Simulation summary

PBE run on Ti (Im-3m) finished: N(EF) = 2.180 states/eV per atom, average Fermi velocity = 3.013 10⁵ m/s
LDA run on infinite-layer CaCoO2 (P4/mmm) finished: N(EF) = 0.811 states/eV per atom, average Fermi velocity = 2.786 10⁵ m/s, near-EF spin polarization = -74.04 %, max. atomic spin moment ms = 1.644 Bohr magnetons
PBE run on orthorhombic Gd3CeO4 (Amm2) finished: N(EF) = 0.869 states/eV per atom, near-EF spin polarization = -19.52 %, max. atomic spin moment ms = 6.832 Bohr magnetons
rSCAN run on trigonal Sn4CuAu3 (P-3m1), (0001) biaxial strain, ε = +2% finished: N(EF) = 0.329 states/eV per atom, ΔE vs. the undeformed cell = 8.690 meV per atom, average of the two in-plane principal stresses (tension taken as positive) = 3.071 GPa
r²SCAN run on hexagonal W2AlN (P63/mmc), using the Ti2AlN cell parameters finished: N(EF) = 0.782 states/eV per atom
PBE run on TeMoO6, isolated sheet finished: N(EF) = 0.241 states/eV per atom
PBE run on Ta2MoLi (Fm-3m) finished: N(EF) = 0.826 states/eV per atom, average Fermi velocity = 4.181 10⁵ m/s
LDA run on hexagonal TiGe (P63/mmc) finished: N(EF) = 0.240 states/eV per atom, average Fermi velocity = 3.385 10⁵ m/s
r²SCAN run on Ti2AgCu (P4mm), -0.75% biaxial strain in the (001) plane finished: N(EF) = 0.580 states/eV per atom, average Fermi velocity = 3.941 10⁵ m/s, ΔE vs. the undeformed cell = 0.763 meV per atom, average of the two in-plane principal stresses (tension taken as positive) = -1.063 GPa
LAK run on cubic MnNi3 (Pm-3m), (110) biaxial strain, ε = +1.6% finished: N(EF) = 0.357 states/eV per atom, average Fermi velocity = 5.540 10⁵ m/s, near-EF spin polarization = -23.86 %, max. atomic spin moment ms = 3.529 Bohr magnetons [measured: unstrained MnNi3 (Pm-3m): ordered moment = 3.18 μB (powder, for Mn, ordered, W = 0.905, neutron diffraction)]
r²SCAN run on tetragonal ZrHfC2 (P4/mmm) finished: N(EF) = 0.118 states/eV per atom, Voigt–Reuss–Hill shear modulus = 182.3 GPa, Hill Young's modulus EH = 435.6 GPa, second-order elastic constant C11 = 477.7 GPa, second-order elastic constant C12 = 127.0 GPa, second-order elastic constant C13 = 109.3 GPa
r²SCAN+rVV10 run on tetragonal MnAuSb (P4/nmm) (remark: not the ground state) finished: N(EF) = 0.465 states/eV per atom, near-EF spin polarization = -8.98 %, max. atomic spin moment ms = 4.240 Bohr magnetons [measured: MnAuSb (F-43m): ordered moment = 4.2 μB (for Mn)]